First-principles data

Crystal & Symmetry & Theory & V/N [Å3/atom] & experiment \\
\hline
AlB2-type magnesium diboride & - & LDA & 9.2 & volume 9.68 Å³/atom (diffraction) \\
copper diphosphide (CuP₂) & P2₁/c & BEEF-vdW & 16.6 & volume 16.14 Å³/atom (diffraction) \\